Simulation summary

LaSe2 (space group Immm), +0.75% biaxial strain in the (010) plane by optB88-vdW => volume per atom 30.0 A^3/atom
MgCdSe2 (space group P-4m2) by PBEsol => volume per atom 27.2 A^3/atom
GaB<sub>3</sub>As<sub>3</sub>Sb (space group P3m1) by HSE06 => volume per atom 16.8 A^3/atom
Mo<sub>7</sub>Ge (space group Pm-3) by rVV10 => volume per atom 16.1 A^3/atom
ordered ZnS<sub>0.2</sub>Se<sub>0.8</sub> (space group I-4m2) by r2SCAN => volume per atom 22.1 A^3/atom
CuAlS<sub>2</sub> (space group R-3m) by PET-OMAD-S (machine-learned potential) => volume per atom 18.2 A^3/atom; vs experiment: CuAlS2 (I-42d): volume = 18.38 Å³/atom (diffraction)
InGa<sub>2</sub>AlP<sub>4</sub> (space group Pmm2) by PBEsol => volume per atom 21.4 A^3/atom
W<sub>8</sub>NbMo (space group P-1), (001) in-plane biaxial strain of -4.5% by HSE06 => volume per atom 15.1 A^3/atom
Ca<sub>3</sub>Zn<sub>3</sub>S<sub>5</sub>Se (space group P3m1) by r2SCAN => volume per atom 25.4 A^3/atom
Mg<sub>2</sub>CdZnTe<sub>4</sub> (space group P-4m2) by WC => volume per atom 32.7 A^3/atom
Cs<sub>2</sub>MoCl<sub>5</sub> (space group P4/mmm) by HSE06 (remark: not the ground state) => volume per atom 36.0 A^3/atom
La3TlIn (space group Imm2) by rev-vdW-DF2 => volume per atom 33.1 A^3/atom
WMoN (space group P4/nmm) by r²SCAN+SOC => volume per atom 11.9 A^3/atom
Ga2AlP2As (space group I-4m2), at 4 GPa by SCAN => volume per atom 20.4 A^3/atom
CdIn<sub>2</sub>SiO<sub>6</sub> (space group R3) by HSE06 => volume per atom 11.4 A^3/atom
ScTaMo<sub>4</sub> (space group F-43m) by PBEsol => volume per atom 17.1 A^3/atom
SrLaAg2Sn2 (space group P-3m1) by HSE06 => volume per atom 28.0 A^3/atom
Ti<sub>3</sub>Pt<sub>4</sub> (space group I4/mmm) by HSE06 => volume per atom 15.8 A^3/atom
MgCuAl (space group Imma), under an applied pressure of 10 GPa by optB88-vdW => volume per atom 14.4 A^3/atom
ZnAl2GeN4 (space group Pm) by PBEsol => volume per atom 10.9 A^3/atom
In<sub>4</sub>AlP<sub>4</sub>As (space group I-4m2), under an applied pressure of 1 GPa by r²SCAN+SOC => volume per atom 24.7 A^3/atom
MgCd<sub>2</sub>Zn<sub>4</sub>O<sub>7</sub> (space group Cm) by r2SCAN => volume per atom 10.7 A^3/atom
TiAg<sub>2</sub> (space group P6/mmm) by optB88-vdW => volume per atom 17.1 A^3/atom
Ni<sub>5</sub>Si (space group C2/m) by r2SCAN (remark: doubtful) => volume per atom 10.4 A^3/atom
Rb<sub>2</sub>TeS<sub>2</sub> (space group Cmc2<sub>1</sub>), (001) in-plane biaxial strain of +1% by LDA => volume per atom 29.6 A^3/atom
Sc<sub>2</sub>Pd<sub>2</sub>AgAu (space group Amm2) by r²SCAN+SOC => volume per atom 17.5 A^3/atom
MgHg<sub>2</sub>ZnTe<sub>4</sub> (space group P-4m2) by r2SCAN => volume per atom 33.2 A^3/atom
Zr<sub>3</sub>N<sub>4</sub> (space group C2/m) by PBEsol (remark: doubtful: two programs disagree under PBEsol) => volume per atom 13.3 A^3/atom; vs experiment: Zr3N4 (I-43d): volume = 10.94 Å³/atom (diffraction)
K<sub>2</sub>RbOBr (space group P4/mmm) by MACE-MPA-0 (machine-learned potential) => volume per atom 31.2 A^3/atom
Sr<sub>3</sub>GaO (space group Pm-3m) by HSE06 => volume per atom 27.3 A^3/atom
trigonal Na2ThBr6 (space group P-31m, #162) by rVV10 => volume per atom 32.8 A^3/atom
BaGe<sub>2</sub>Si<sub>2</sub> (space group P-3m1) by PET-OMat-S (machine-learned potential) => volume per atom 24.7 A^3/atom